First-principles data

Calculations on the Ga4InN2As3(11-20) surface [No. 160] (5.6 Å film) with DFT (PBEsol) (remark: doubtful: the cell's symmetry or starting geometry may have kept it from a lower structure) yield a surface energy of 0.40 J/m².
Calculations on a Sn_{Bi} center in a sheet of SiBiTe3 (16.7% Sn) with sX-LDA yield a computed widest gap near the Fermi level of 0.875 eV, a net spin moment of the cell of 1 μB and a largest spin moment on one atom of 0.192 μB.
With r2SCAN meta-GGA, we obtain for the GaBaSbF(101) surface [No. 129] (8.3 Å film) a mean distance to the nearest neighbour of 2.642 Å, a distance between the film's outermost nuclei of 7.599 Å and a shortest distance between two atoms of 2.544 Å.
Calculations on MgSr2PoO6 [No. 12] with HSE06 hybrid DFT yield a computed widest gap near the Fermi level of 2.971 eV and a computed gap between filled and empty levels of 2.888 eV.
Calculations on the ZnCd2MgS4(11-20) surface [No. 160] (10.0 Å film) with HSE06 hybrid DFT yield a computed band gap of 3.06 eV.
With DFT (PBEsol), we obtain for a neutral O vacancy (site 3 of 4) in ScAgP2O7 [C2] (33-atom cell) a mean outward shift of the defect site's first shell of neighbours of 0.007 Å and a largest shift of a host atom of 1.299 Å.
With DFT (PBEsol), we obtain for Ni substituting for Pt in Ca2Pt2In [C2/c] (25% Ni) a density of states within about 0.4 eV of the Fermi level of 0.432 states/eV per atom.
With r2SCAN meta-GGA, we obtain for a neutral N interstitial in WRu3Si2 [P4/mmm] (24-atom cell) a largest shift of a host atom of 0.162 Å.
With vdW-DF-cx, we obtain for an As_{P} center in CoIrLaP2 [No. 119] (25% As) a density of states within about 0.4 eV of the Fermi level of 0.703 states/eV per atom.
Calculations on a V_{Zr}⁰ center in GaZrSc2N [No. 123] (30-atom cell) with r2SCAN meta-GGA yield a mean outward shift of the defect site's first shell of neighbours of 0.037 Å and a largest shift of a host atom of 0.300 Å.
With r2SCAN meta-GGA, we obtain for an Y_{La} center in Cu3PdLa2As4 [No. 115] (1 in 8) a lattice constant a of 4.331 Å, a lattice constant c of 9.893 Å, a mean distance from the doped site to its 18 nearest neighbours of 3.315 Å and a change in volume per atom of -0.739 %.
With RS-DDH, we obtain for a V_{Se}⁰ center in W2SSeTe2 [No. 156] (24-atom cell) a computed widest gap near the Fermi level of 0.665 eV and a computed gap between filled and empty levels of 0.665 eV.
With r²SCAN+D3(BJ), we obtain for a sheet of InSbS [C2/m] (2 layers) an ionization energy of 5.46 eV.
Calculations on Cu4AgCa2As3 [No. 115] with r2SCAN meta-GGA yield a lattice constant a of 4.116 Å and a lattice constant c of 10.41 Å.
With HSE06 hybrid DFT, we obtain for the (10-10) surface of AgCuF6 [R-3] (6.1 Å film) a computed band gap of 1.50 eV.
Calculations on an As_{S} center (site 4 of 5) in Mo3ZrS5Te3 [No. 156] (1 in 20) with r²SCAN+D3(BJ) (remark: doubtful) yield a net spin moment of the cell of 1.935 μB.
With DFT (PBEsol), we obtain for the Nb6C5N(10-10) surface [No. 162] (9.2 Å film) a density of states within about 0.2 eV of the Fermi level of 0.594 states/eV per atom.
Calculations on a neutral Ca vacancy in a sheet of Ca2MnBr6 (27-atom cell) with HSE12s (remark: doubtful) yield an electron affinity of 6.85 eV.
Calculations on a Nb_{Zr} center (next to 4 Hf, 4 Zn and 4 Zr) in Zn3Zr4Hf [No. 123] (1 in 16) with HSE03 yield a density of states within about 0.4 eV of the Fermi level of 0.660 states/eV per atom.
With DFT (PBEsol), we obtain for In8PoS7Se4 [No. 1] (middle pair) an interaction energy of the pair (negative for attraction) of 0.013 eV.
Calculations on the (11-20) surface of Mg2Ag3In [P-3m1] (4.7 Å film) with DFT-LDA (remark: doubtful) yield a density of states within about 0.2 eV of the Fermi level of 0.332 states/eV per atom.
Calculations on a vanadium dopant on a Pd site in Cu3Au-type Cu3Pd (1 in 8) with r2SCAN meta-GGA yield a substitution energy of 1.15 eV.
With r2SCAN meta-GGA, we obtain for InPdCoHf [No. 216] (remark: doubtful: the average over energy may be far from the value at the Fermi level itself, and can even change the other way) a spin polarisation near the Fermi level of 14.80 %.
With r2SCAN meta-GGA, we obtain for a P_{O} center (6-fold site) in orthorhombic CoLa2O4 (1 in 16) a density of states within about 0.4 eV of the Fermi level of 0.125 states/eV per atom, a spin polarisation near the Fermi level of -31.46 % and a largest spin moment on one atom of 2.499 μB.
With WC, we obtain for a Zn_{Co} center (site 1 of 4) in Co7Fe3 [No. 187] (14.3% Zn) a density of states within about 0.4 eV of the Fermi level of 1.267 states/eV per atom, a spin polarisation near the Fermi level of -8.46 %, a net spin moment of the cell of 14.02 μB and a largest spin moment on one atom of 1.857 μB.
Calculations on a neutral Cd-on-Mg antisite (site 3 of 3) in Mg3CdZn2Te6 [Cm] (36-atom cell, from the pure elements) with r²SCAN+rVV10 yield a formation energy of 1.02 eV.
With HSE06@PBE, we obtain for the BeHgMgS3(11-20) surface [No. 156] (3.9 Å film) an ionization energy of 6.61 eV.
With rVV10, we obtain for a 2D sheet of YSI [No. 59] (2 layers) an ionization energy of 6.60 eV.
Calculations on a Ga_{Zn} center (site 2 of 3) in Sn3AlZn4Sr2 [No. 21] (1 in 12) with vdW-DF yield a density of states within about 0.4 eV of the Fermi level of 0.247 states/eV per atom.
With DFT-LDA, we obtain for SnRu4La4GeSi2 [No. 107] (remark: doubtful: it includes the strain energy of another functional's geometry) a formation energy of -0.65 eV per atom.
Experimentally, undoped TaCuO3 (R-3c) has a band gap of 2.23 eV (powder, diffuse reflectance). Calculations on a vanadium dopant on a Ta site (site 1 of 2) in TaCuO3 [No. 12] (25% V) with GLLB-SC yield a computed widest gap near the Fermi level of 1.982 eV and a computed gap between filled and empty levels of 1.982 eV.
Calculations on an O_{i}⁰ center in AgPt3 [No. 12] (36-atom cell, Ag-rich) with r²SCAN+D3(BJ) (remark: doubtful: it includes the strain energy of another functional's geometry) yield a formation energy of 1.26 eV.